First-principles data

When LaNi (R-3m, #166) is calculated with PET-OMat-S (machine-learned potential), the lowest ω_opt(Γ) (< 0 if imaginary) is 46.83 cm^-1.
When Ta3NbW2Cu2 (Pmm2, #25) is calculated with vdW-DF-cx (remark: doubtful: it includes the strain energy of another functional's geometry), the heat of formation is 0.1 eV per atom.
When AlN (P63mc) is measured, the volume is 10.43 Å³/atom (diffraction). When AlN (P4_2/mnm, #136) is calculated with r²SCAN+D3(BJ), the cell volume per atom is 11 A^3/atom.
When BaH2CdO2Cl2 (P3m1, #156) is calculated with TPSS, the cell volume per atom is 18 A^3/atom.
We ran DFT (PBEsol) on WNb2C2Si (P6_3/mmc, #194) and found that its cell volume per atom is 12 A^3/atom.
When B3AlP3As (Pmm2, #25) is calculated with DFT (r2SCAN), the cell volume per atom is 14 A^3/atom.
We ran DFT (PBEsol) on Al2PSb (Pmc2_1, #26) (+1% biaxial strain parallel to (001)) (remark: without LO-TO splitting) and found that its highest-frequency Γ mode without LO–TO splitting is 414 cm^-1.
When SrAgPO4 (Cmcm, #63) is calculated with Hartree-Fock, the bulk modulus B is 74 GPa.
When BaPdAlGa (R3m, #160) is calculated with PET-MAD-S 1.6 (machine-learned potential) (remark: without LO-TO splitting), the highest-frequency Γ mode without LO–TO splitting is 261 cm^-1.
We ran hybrid DFT (HSE06) on CsCl-type InLa (Pm-3m, #221) and found that its cell volume per atom is 31 A^3/atom.
We ran BLYP on Na2HfWO6 (R-3) and found that its computed band gap is 2.6 eV.
We ran HISS on MgCd2HgTe4 (P-42m, #111) (4 GPa) and found that its lowest ω_opt(Γ) (< 0 if imaginary) is 19.83 cm^-1.
We ran mBEEF on MgBeSe2 (Pmc2_1, #26) (remark: doubtful: it includes the strain energy of another functional's geometry) and found that its E_mix (ref. MgSe and BeSe, both P63mc) is 59.87 meV per atom.
We ran hybrid DFT (HSE06) on TiSi2C3 (P3m1, #156) (15 GPa) and found that its computed minimum vertical band gap is 2.018 eV.
When AgInS2 (Pmn21) is calculated with MS0, the heat of formation is -0.4 eV per atom.
We ran DFT (r2SCAN) on HfNbSi2C4 (P3m1, #156) (-2.25% biaxial (0001) strain at constant perpendicular cell length) (remark: without LO-TO splitting) and found that its highest-frequency Γ mode without LO–TO splitting is 855 cm^-1.
We ran DFT (PBEsol) on BaCa3Se4 (Pm-3m, #221) and found that its directional harmonic mean hole mass ⟨1/mh*⟩⁻¹ is 0.399 m0, its polycrystalline shear modulus in the Voigt-Reuss-Hill approximation is 29.53 GPa, its aggregate Young's modulus Y (VRH) is 73.50 GPa, its ω_max(Γ) of the simulation cell is 190.3 cm^-1, its E_mix (ref. BaSe and CaSe, both Fm-3m) is 88.83 meV per atom and its ν (Hill average) is 0.244.
When In2BP3 (I-4m2, #119) (-0.5% biaxial strain parallel to (001)) is calculated with DFT (r2SCAN), the elastic strain energy is 0.444 meV per atom and the average in-plane normal stress (+ tensile, − compressive) is -0.644 GPa.
Measurements on unstrained VNi2 (Immm) find a volume of 11.57 Å³/atom (diffraction). We ran DFT (r2SCAN) on MoPt2-type VNi2 (+1.6% biaxial strain parallel to (010)) and found that its cell volume per atom is 11 A^3/atom.
When Zr2WSi6 (C222, #21) is calculated with SevenNet-0 (machine-learned potential) (remark: without LO-TO splitting), the highest-frequency Γ mode without LO–TO splitting is 375 cm^-1.
We ran DFT (PBEsol) on LiNbOsSi (F-43m) and found that its polycrystalline shear modulus in the Voigt-Reuss-Hill approximation is 99.25 GPa, its aggregate Young's modulus Y (VRH) is 256.7 GPa, its C11 is 288.3 GPa, its C12 is 166.5 GPa, its C44 is 137.7 GPa and its ν (Hill average) is 0.293.
We ran MACE-MPA-0 (machine-learned potential) on KSrTlCl6 (P312, #149) and found that its cell volume per atom is 34 A^3/atom.
We ran DFT (LDA) on Mo2Zn (P-3m1, #164) (fixed Mo2Al cell) and found that its electronic density of states near the Fermi level (within about 0.2 eV) is 0.377 states/eV per atom and its mean Fermi velocity ⟨vF⟩ is 6.027 10⁵ m/s.
We ran DFT (r2SCAN) on Al6As5Sb (P3m1, #156) (remark: doubtful: two programs disagree under PBEsol) and found that its lattice constant c is 20.09 Å.